First-principles data

At the DFT (PBEsol) level, hexagonal magnesium diboride (-1.5% uniaxial strain along [11-20], other dimensions held) shows a ⟨dNN⟩ of 1.993 Å, a shortest B–X distance (X in the first shell) of 1.753 Å and a largest B–ligand distance in the first coordination shell of 1.758 Å.

At the DFT (LDA) level, Sr2MoWO8 (I-4) (remark: doubtful) shows an electron effective mass m* of 2.99 m_e.

At the DFT (r2SCAN) level, indium (I4/mmm) (at 1 GPa) shows a phonon resistivity ρph perpendicular to c at T = 300 K of 8.828 μΩ-cm, a phonon-limited resistivity along the c axis at 300 K of 9.260 μΩ-cm, a total EPC strength λ of 1.092 and an electronic mean free path ℓ at 300 K of 8.321 nm. In experiments on In (I4/mmm) at ambient pressure, the resistivity is 8.33 μΩ cm (in the basal plane, 298 K) and the electron–phonon coupling constant is 0.81 (empirical, from tunnelling, Tc and specific heat). In experiments on In (tetragonal, I4/mmm) at ambient pressure, the resistivity is 8 μΩ cm (single crystal, along c, 298 K).

At the PET-OMat-S (machine-learned potential) level, Ge2SiC (P-4m2) (-1.5% biaxial strain in the (001) plane) shows a strain energy Es of 4.121 meV per atom and a mean in-plane stress σ∥ (positive = tensile) of -2.670 GPa.

At the DFT (r2SCAN) level, W3Mo (P42/mmc) shows a volume of 16.1 Å³ per atom.

At the DFT (PBEsol) level, Ta2RuCu (I4/mmm) shows a ΔEf of -0.07 eV per atom.

At the SevenNet-0 (machine-learned potential) level, NbWC (P4/nmm) shows a volume of 13.1 Å³ per atom.

At the DFT (PBEsol) level, NaAlSi (P4/nmm) (-1% biaxial strain in the (001) plane) (remark: doubtful) shows a ρ0 × λ (∥ c) of 439.8 10⁻¹⁶ Ω m².

According to DFT (PBEsol), white tin (tin) (at 3 GPa) has a relative change in volume ΔV/V0 of -4.655 %.

At the r2SCANh level, ordered AlAs0.5P0.5 (P-4m2) (3 + 3 superlattice) shows a calculated band gap of 2.18 eV.

At the PBE+D3(BJ) level, rock-salt lanthanum monosulfide (+1% biaxial strain in the (001) plane) shows a volume of 25.0 Å³ per atom. In the lab, unstrained LaS (Fm-3m) shows a volume of 25.08 Å³/atom (diffraction).

At the PET-OMat-S (machine-learned potential) level, Ta3Al5 (P4/mmm) shows a minimum optical phonon frequency ω_min at the Γ point (imaginary modes negative) of 82.74 1/cm.